First-principles data

| crystal | symmetry | case | method | remark | top optical phonon [cm⁻¹] | observed |
|---|---|---|---|---|---|---|
| MgPbF$_6$ (magnesium lead fluoride) | R$\bar{3}$ | - | PBEsol+D3 | without LO-TO splitting | 522 | - |
| AgCuAsO$_4$ | I$\bar{4}$ | sheared by +4.5% between the [100] and [001] axes | HSE | without LO-TO splitting | 836 | - |
| GaAl$_3$P$_2$Bi$_2$ | R3m | (0001) in-plane biaxial strain of -1.5% | MACE-MPA-0 (machine-learned potential) | without LO-TO splitting | 415 | - |
| CaSc2O4 | P21/m | - | r²SCAN | without LO-TO splitting | 602 | - |
| GaAl$_3$BAs$_5$ | R3m | (0001) in-plane biaxial strain of +0.75% | HSE | without LO-TO splitting | 647 | - |
| Cs$_2$SeI$_4$ | I4/mmm | - | GGA-PBEsol | without LO-TO splitting | 152 | - |
| Mn$_2$CoSn intermetallic | F$\bar{4}$3m | (111) in-plane biaxial strain of -2% | GGA-PBEsol | doubtful; without LO-TO splitting | 265 | - |
| Mn$_2$AlB$_2$ MAB phase | - | uniaxial [100] strain of -1% | PET-OMat-S (machine-learned potential) | without LO-TO splitting | 910 | - |
| MgSiO3 post-perovskite | Cmcm | +3.38% shear strain between [010] and [100] | HISS | without LO-TO splitting | 869 | unstrained MgSiO3 (R-3): highest zone-centre phonon = 802 cm⁻¹ (powder, 293 K, Raman spectroscopy) |
| InNbO$_4$ (indium niobium oxide) | Cmcm | - | r²SCAN | without LO-TO splitting | 902 | InNbO4 (P2/c): highest zone-centre phonon = 817 cm⁻¹ (powder, Raman spectroscopy) |
| BaCaPbBi intermetallic | Pmmm | - | HSE | without LO-TO splitting | 137 | - |
| LaCoGe$_3$ (lanthanum cobalt germanide) | I4mm | - | r²SCAN | without LO-TO splitting | 273 | - |
| CaScNi2Ga2 | P-3m1 | - | MACE-MPA-0 (machine-learned potential) | without LO-TO splitting | 227 | - |
| CsK$_2$Cu$_3$As$_2$ (cesium potassium copper arsenide) | R$\bar{3}$m | P = 2 GPa | GGA-PBEsol | without LO-TO splitting | 306 | - |
| CdBe$_4$S$_2$Se$_3$ | Imm2 | uniaxial [010] strain of +3% | r²SCAN | without LO-TO splitting | 585 | - |
| MgSn$_2$Sb$_2$ (magnesium tin antimonide) | Cmc2$_1$ | - | GGA-PBEsol | without LO-TO splitting | 205 | - |
| CoPt$_2$Al$_4$ intermetallic | R$\bar{3}$m | - | GGA-PBEsol | without LO-TO splitting | 347 | - |
| TaRu$_5$Si$_4$ (tantalum ruthenium silicide) | P4/mmm | (110) in-plane biaxial strain of +0.75% | r²SCAN | without LO-TO splitting | 452 | - |
| cubic perovskite RbMgCl$_3$ | - | biaxially strained by +1% in the (110) plane, cell otherwise fixed | r²SCAN | without LO-TO splitting | 256 | - |
| Mg3Cd3S4Te2 | P3m1 | - | r²SCAN | without LO-TO splitting | 387 | - |
| BN | F-43m | +3.6% uniaxial strain along [001], other dimensions held | AM05 | without LO-TO splitting | 1013 | unstrained BN (zinc blende, F-43m): highest zone-centre phonon = 1055 cm⁻¹ (UV Raman) |
| MgZnS2 | I-42d | at 2 GPa | GGA-PBEsol | without LO-TO splitting | 369 | - |
| MoSi2-type Au2Al | I4/mmm | +1% biaxial strain in the (001) plane, other dimensions held | EAM (force field) | without LO-TO splitting | 220 | - |
| Sr2Ca2Cd2P2BiSb | Cm | - | HSE | without LO-TO splitting | 256 | - |